Computed values

## W2Ta2SSe7 (P3m1)
PBE results
remark: doubtful: it includes the strain energy of another functional's geometry
formation energy from the elements: -0.70 eV/atom

## AlGaO$_3$ (R3), (0001) in-plane biaxial strain of +0.75%
PET-OMat-S (machine-learned potential) results
strain-induced change in total energy: 1.601 meV per atom
mean biaxial stress (tension positive): 3.486 GPa

## AuScI4 (C2/m)
LDA results
remark: doubtful: it includes the strain energy of another functional's geometry
formation energy from the elements: -1.09 eV/atom

## wurtzite CdO (P6$_3$mc)
r²SCAN results
elastic stiffness c33: 94.40 GPa
elastic stiffness c44: 19.08 GPa
Poisson's ratio (Voigt–Reuss–Hill average): 0.428
longitudinal sound speed in the polycrystalline material: 4.336 km s⁻¹
speed of sound (shear waves, polycrystal): 1.541 km s⁻¹
θ$_D$^el: 204.9 K
measured: CdO (cubic, Fm-3m): Debye temperature 415 K

## Cd$_2$SeTe$_2$Zn (P3m1)
HSE06 results
theoretical band-gap energy: 1.25 eV

## Al$_2$SnZr (Pmm2), [100] axis strained uniaxially by -2%
WC results
N(E) within ~0.2 eV of E$_F$: 0.403 states/eV per atom
mean magnitude of the group velocity on the Fermi surface: 4.899 10⁵ m/s

## ordered Hg$_{0.5}$Zn$_{0.5}$Se (P3m1), (10-10) in-plane biaxial strain of -1.6%
PBEsol results
strain-induced change in total energy: 3.596 meV per atom
mean biaxial stress (tension positive): -1.365 GPa

## CWZr (P4$_2$/mcm)
LDA results
remark: doubtful: it includes the strain energy of another functional's geometry
energy relative to the Ima2 ordering: 19.03 meV per atom

## ordered RuGe$_{0.75}$Si$_{0.25}$ (R3)
PET-OMat-S+D3(BJ) (machine-learned potential) results
B$_0$: 191 GPa

## HfSi$_2$ (P6/mmm)
LDA results
cell volume per atom: 15.7 Å3/atom
measured: HfSi2 (Cmcm): volume 16.23 Å³/atom (diffraction)

## ordered Cd$_{0.6}$Hg$_{0.4}$Te (R3m)
Stillinger-Weber (force field) results
modulus of rigidity (Hill average): 17.61 GPa
Young's modulus E in the Hill approximation: 46.43 GPa
elastic stiffness c11: 68.18 GPa
elastic stiffness c12: 30.88 GPa
elastic stiffness c13: 28.48 GPa
elastic stiffness c33: 70.44 GPa

## AuVO2 (R-3m)
r²SCAN results
remark: doubtful
N(E) within ~0.2 eV of E$_F$: 0.771 states/eV per atom
mean magnitude of the group velocity on the Fermi surface: 2.957 10⁵ m/s

## Fe2Co3Ni2 (I4mm), +3.6% uniaxial strain along [110]
PBE results
cell volume per atom: 11.2 Å3/atom

## HfO$_2$ (P4$_2$/nmc)
GW (G0W0 from LDA) results
theoretical band-gap energy: 6.53 eV
measured: HfO2 (monoclinic, P21/c): band gap 5.8 eV

## Mo4SSe3Te4 (Pm)
r2SCAN+rVV10 results
cell volume per atom: 22.8 Å3/atom

## ordered SnS$_{1.5}$Se$_{0.5}$ (Pm)
HSE06 results
theoretical band-gap energy: 1.68 eV

## 4H-CSi, initial structure: P63mc, variant 2
PBEsol results
total energy with respect to the P3m1 structure: -0.63 meV per atom

## Al$_2$O$_6$SrZr (P4/mmm), under 6 GPa
rigid-ion Morse (force field) results
cell volume per atom: 9.9 Å3/atom

## Mg3CdZn2Se6 (P3m1)
PBE results
remark: doubtful
total (electronic + ionic) dielectric constant: 9.2

## GeO$_8$Si$_2$Sn (Imm2)
r²SCAN results
harmonic mean of the directional hole effective masses: 1.351 m_0

## AuInLi$_6$S$_4$ (R-3)
PET-OMAD-S (machine-learned potential) results
B$_0$: 28 GPa

## CGePbSi (R3m), under 4 GPa
PBEsol results
relative volume change: -3.988 %

## V2GaN (P63/mmc), +2% uniaxial strain along [0001]
PBE results
lattice parameter along the a axis: 2.901 Å
c-axis lattice parameter: 13.02 Å
density ρ: 6.493 g cm⁻³
avg. NN distance r$_{NN}$: 2.185 Å
minimum distance from N to its nearest neighbors: 2.003 Å
distance from nitrogen to the furthest atom in its first coordination sphere: 2.003 Å
measured: unstrained V2GaN (Cr2AlC type, P63/mmc): c = 12.93 Å

## ordered AgCl$_{0.5}$Br$_{0.5}$ (R-3m), (0001) in-plane biaxial strain of -1.5%
PBE results
out-of-plane strain ε$_⊥$ for the (0001) orientation: 2.183 %

## rock-salt RbBr (Fm-3m), -3% uniaxial strain along [001], other dimensions held
PBE+D3(BJ) results
theoretical direct gap E$_g$,dir: 4.407 eV
measured: unstrained RbBr (Fm-3m): optical gap 6.6 eV (lowest absorption peak)

## Al$_4$Cu (Ccce), under 5 GPa
r²SCAN results
theoretical band-gap energy: 0.00 eV

## ordered Ga$_{0.75}$Al$_{0.25}$P (Cm)
GW (G0W0 from PBE) results
theoretical band-gap energy: 2.16 eV

## CGe$_2$O$_2$ (I-4m2), (001) in-plane biaxial strain of -0.5%
PBE+D3(BJ) results
cell volume per atom: 12.1 Å3/atom

## Ru$_5$Ta$_4$Ti (P4/mmm)
vdW-DF2 results
cell volume per atom: 16.7 Å3/atom

## NbMo3S7Se (P3m1)
GFN1-xTB (tight binding) results
remark: doubtful: it relaxed to a cell whose proportions differ from the given one's by over 8%
cell volume per atom: 17.6 Å3/atom

## La3Si2N3O4 (I-4m2), on the lattice of La3Ti2N3O4
r²SCAN results
theoretical band-gap energy: 1.74 eV

## W2Ni3Si (P63/mmc)
SevenNet-l3i5 (machine-learned potential) results
cell volume per atom: 12.3 Å3/atom